crystal  space group  system  experiment  method  remark  result
Ir2NiGa  P4/mmm  -  -  RPA@r²SCAN  doubtful: it includes the strain energy of another functional's geometry  E_form -0.22 eV atom⁻¹
Ca2Y2AgAuTe6  Amm2  -  -  BEEF-vdW  -  electron effective mass m* 0.65 mₑ
RhPt2Zn  Cmmm  under biaxial strain of -1.5% in the (001) plane  -  OFR2  doubtful  strain energy E_s 9.276 meV per atom
KRhTe2  P-3m1  -  -  r²SCAN  -  cell volume per atom 28.3 Å3/atom
KIrTe2  P-3m1  -  -  HSE06  -  E_form -0.73 eV atom⁻¹
TiNbGe4  F222  -  -  LDA  -  E_form -0.49 eV atom⁻¹
CaAgAs  I4/mmm  -  -  OFR2  -  calculated energy band gap 0.00 eV
Zn5AgSi  P4/mmm  -  -  PBEsol  -  E_form 0.06 eV atom⁻¹
Ca3Mg3N4  C2  -  -  PBEsol  doubtful  static dielectric constant ε_0 19.1
ordered HgS0.5Se0.5  Pmn21  -  -  LAK  -  calculated energy band gap 0.00 eV
NbAuAl  P63/mmc  -  -  OFR2  -  DOS within ~0.2 eV of E_F 0.649 states/eV per atom
KMgBi  P4/nmm  P = 2 GPa  KMgBi (P4/nmm) at ambient pressure: thermal conductivity = 3.4 W/(m K) (single crystal, in the basal plane, 300 K, steady-state heater and sink), thermal conductivity = 0.929 W/(m K) (single crystal, along c, 300 K, steady-state heater and sink)  PET-MAD-S 1.6 (machine-learned potential)  -  minimum optical phonon frequency ω_min at the Γ point (imaginary modes negative) 61.58 cm^-1; average κ_L at 300 K 4.414 W/m-K; lattice thermal conductivity κ_⊥ (normal to c) at 300 K 5.532 W/m-K; κ_L along the c axis at 300 K 2.177 W/m-K; directionally averaged lattice thermal conductivity at 300 K without isotope scattering 4.483 W/m-K
KSrPdAg  Amm2  -  -  HSE06  -  calculated energy band gap 0.00 eV
Hf2Al  P63/mmc  keeping the Nb2Al lattice  -  vdW-DF-cx  -  DOS within ~0.2 eV of E_F 0.770 states/eV per atom
TiTaN2  Pmmn  -  -  PET-OMat-S (machine-learned potential)  -  cell volume per atom 10.2 Å3/atom
MgZn4Se3Te2  R3m  -  -  LDA  -  reciprocal of the direction-averaged inverse hole effective mass 0.252 mₑ
Au2SiS3  Cmc21  -  -  PBEsol  -  minimum optical phonon frequency ω_min at the Γ point (imaginary modes negative) 31.86 cm^-1; one-third of the trace of the high-frequency dielectric tensor 6.811; isotropically averaged refractive index n(λ → ∞) 2.610
CsRbK2Br4  P2/m  -  -  PET-OMat-S+D3(BJ) (machine-learned potential)  -  minimum optical phonon frequency ω_min at the Γ point (imaginary modes negative) 29.65 cm^-1
NbCuRhAl  P4mm  -  -  PBEsol  -  ρ × λ (directional average) 10.06 10⁻¹⁶ Ω m²; ab-plane ρ × λ 8.320 10⁻¹⁶ Ω m²; c-axis resistivity scaling figure of merit (ρ_0λ) 17.32 10⁻¹⁶ Ω m²; Hill-averaged Poisson ratio 0.290; longitudinal wave velocity of the polycrystalline aggregate 6.069 km s⁻¹; v_t (polycrystal) 3.301 km s⁻¹
HfAsP  P4/nmm  -  -  HSE06  -  E_form -0.93 eV atom⁻¹
Ca2Mg2SiGe5  Pm  -  -  r²SCAN+D3(BJ)  -  E_form -0.25 eV atom⁻¹
Re2FeSn3  Cmmm  -  -  optB86b-vdW+SOC  -  net spin moment 0.38 Bohr magnetons per atom
Hf2Sn3S4Se6  P3m1  -  -  HSE06+D3(BJ)  -  cell volume per atom 23.2 Å3/atom
C15 LaCo2  Fd-3m  -  -  SevenNet-0 (machine-learned potential)  without LO-TO splitting  top zone-centre optical mode 163 cm^-1